{"compound": "NiSi3P4", "space_group": "I-42m, tetragonal", "method": "MACE-MPA-0 (machine-learned potential)", "volume [Å³ per atom]": 17, "expt.": "volume = 17.22 Å³/atom (diffraction)"}